Q: What does r²SCAN+rVV10 give for Bi1 F1 I2 O2 Pb2 in P4/nmm?
A: The net magnetic moment μ is 0.00 μB per atom.

Q: What does DFT-r2SCAN give for a (11-3) slab of F15 H12 In2 N3 Zn5 in C2?
A: The surface energy γ is 0.41 J m-2.

Q: What does r²SCAN+rVV10 give for Ag2 Cl2 Pt4 Sb6 Sr7 in R-3m?
A: The formation energy from the elements is -1.24 eV/atom.

Q: What does DFT-r2SCAN give for a (101) slab of Al1 Ca1 Ru1 in Imma (remark: on (101), next to Al, Ca and Ru)?
A: The EFS(N₂ dissociation, adjacent fragments, r²SCAN) is -1.94 eV.

Q: What does DFT-r2SCAN give for La2 Rh3 Si1 in R-3m?
A: The ρ is 9.18 g/cm³, the energy above the convex hull of competing phases is 63 meV/atom, the atomization energy per atom is 5.72 eV/atom and the electronic DOS g(EF) is 0.46 per eV per atom.

Q: What does rev-vdW-DF2 give for Bi1 K1 S2 in R-3m?
A: The computed smallest direct gap is 1.72 eV.
Experimentally, Bi1 K1 S2 (alloy, Fm-3m) has a band gap of 1.23 eV (diffuse reflectance).

Task: estimate the DFT-r2SCAN result for SiS2 in P42/nmc.
Answer: ρ 1.83 g/cm³ and atomization energy per atom 4.25 eV/atom
In experiments on SiS2 (Ibam), the cohesive energy is 4.21 eV per atom (heats of formation). In experiments on SiS2 (orthorhombic, Ibam), the density is 2.04 g/cm³.

Task: estimate the r²SCAN+U result for Fe1 Li2 O3 in C2/m (element: O, face: (0 0 1)).
Answer: E_f(V_O) at the surface 0.55 eV

Task: estimate the DFT-r2SCAN result for a (01-12) slab of Al3 Cu1 Lu2 in R-3m.
Answer: vacuum work function 3.66 eV

Q: What does DFT-HSE06 give for O4 Pb1 Ti1 in Cmmm?
A: The computed smallest direct gap is 2.36 eV and the computed band gap including spin-orbit coupling is 2.39 eV.

Task: estimate the DFT-r2SCAN result for K2Cr2AsS3 in R-3m.
Answer: shear modulus 31 GPa and Young's modulus (Y) 78 GPa

Task: estimate the DFT-r2SCAN result for Mo4CdSnB4 in I-42m.
Answer: formation energy from the elements -0.35 eV/atom

Task: estimate the r²SCAN+rVV10 result for Cs3 K8 Sb1 Te4 in I4/m.
Answer: formation energy from the elements -1.06 eV/atom

Task: estimate the DFT-r2SCAN result for a (112) slab of Ba3 O5 in I4mm.
Answer: surface energy γ 0.54 J m-2

Task: estimate the HSEsol result for N5 Sc1 Th3 in P3m1.
Answer: formation energy from the elements -1.72 eV/atom

Q: What does DFT-r2SCAN give for La2 S8 Sb5 Se4 Sr1 in P1?
A: The formation energy from the elements is -0.99 eV/atom.